First-principles data

TASK run on Al6N5As (R3), -0.5% biaxial strain in the (0001) plane finished: m_h* (harmonic average over directions) = 0.812 m0
r²SCAN run on ordered CoGa0.8Al0.2 (No. 123) finished: volume = 11 Å³ per atom
EAM (force field) run on γ-TiAl (P4/mmm), -1% uniaxial strain along [001] finished: volume = 17 Å³ per atom
B3PW91 run on PbMg2Se2Te (Immm), +2.25% uniaxial strain along [001], other dimensions held finished: theoretical direct band gap = 2.080 eV
HSE06+D3 run on CSe2 (P42/mnm), at 3 GPa finished: theoretical band gap = 2.2 eV
PBEsol+SOC run on BiCsSe2 (No. 166) finished: theoretical direct band gap = 0.975 eV
GGA-PBEsol run on Mn2CoGe (No. 123) finished: magnetic moment per atom = 1.3 μB/atom; vs experiment: Mn2CoGe (F-43m): saturation moment per atom 0.7475 μB (polycrystal, 5 K, SQUID)
GGA-PBEsol run on In3AlGaP2As3 (No. 6), -2.4% uniaxial strain along [001], other dimensions held finished: CBM effective mass = 0.06 m0